We ran r2SCAN on orthorhombic CrRuP (Pnma, No. 62) (+2.4% biaxial strain in the (001) plane) and found that its longest Cr–X distance (X = first-shell neighbor) is 3.338 angstrom and its out-of-plane strain ε⊥ for the (001) orientation is -1.418 %.
Experimentally, As2S3 (P21/c) has a volume of 23.38 Å³/atom (diffraction). When As2S3 (Pnma) is calculated with r²SCAN+D3(BJ), the volume per atom is 22 Å^3/atom.
We ran LDA on NiAs-type niobium(II) sulfide (+3% uniaxial strain along [1-100]) and found that its calculated bandgap is 0.0 eV.
When tetragonal Sr₂HFBr₂ (P4̄m2, No. 115) is calculated with PET-MAD-S 1.6 (machine-learned potential), the shear modulus (VRH average) is 21.50 GPa, the E_VRH is 54.40 GPa, the elastic stiffness c11 is 75.74 GPa, the elastic stiffness c12 is 25.61 GPa, the elastic stiffness c13 is 30.64 GPa and the elastic stiffness c33 is 39.23 GPa.
We ran PET-OMat-S (machine-learned potential) on orthorhombic Cu₂GaAlSe₄ (Ama2, No. 40) and found that its volume per atom is 23 Å^3/atom.
When 1T-vanadium(IV) selenide (P3̄m1, No. 164) (at 0.5 GPa) is calculated with r²SCAN+D3(BJ), the magnetization M is 0.4 μ_B/atom.
We ran r²SCAN+D3(BJ) on W2VSnS8 (Imm2) (-0.75% biaxial strain in the (010) plane) and found that its unit-cell parameter a is 3.242 angstrom, its length of lattice vector b is 24.55 angstrom, its cell length c is 5.655 angstrom, its crystallographic density Dx is 5.858 g/cm³, its average nearest-neighbor distance is 2.412 angstrom and its shortest S–X distance (X in the first shell) is 2.373 angstrom.
Experimentally, unstrained Fe0.7Ni0.3 (alloy) has a saturation moment per atom of 2.272 μB (2 K, mean moment, mainly bcc with minor fcc before annealing). When monoclinic Fe₇Ni₃ (C2/m, No. 12) (+2% uniaxial strain along [001], other dimensions held) is calculated with HSE06, the magnetization M is 2.3 μ_B/atom.
When unstrained TiIr (P4/mmm) is measured, the volume is 14.74 Å³/atom (diffraction). We ran HSE06 on tetragonal TiIr (P4/mmm, No. 123) (-0.8% uniaxial strain along [110]) and found that its volume per atom is 15 Å^3/atom.
When orthorhombic PdPt₅Ge₃ (Amm2, No. 38) is calculated with HSE06, the calculated bandgap is 0.0 eV.
We ran rev-vdW-DF2 on RuO4 (C2/c) (-1% biaxial strain in the (001) plane) and found that its electron effective mass m* is 2.48 m_0.
We ran r2SCAN on rhombohedral Ba₆MoWO₁₂ (R3̄, No. 148) (+2% biaxial strain in the (10-10) plane, other dimensions held) and found that its half-trace of the in-plane stress tensor (compression negative) is 3.511 GPa.